Computed values

[LDA] AsFI2 in Cm (remark: doubtful): cell volume per atom = 28.5 Å^3/atom
[r²SCAN] PdSi in Pm-3m, at 3 GPa: cell volume per atom = 13.8 Å^3/atom; vs experimental value: PdSi (Pnma) at ambient pressure: volume 14.65 Å³/atom (diffraction)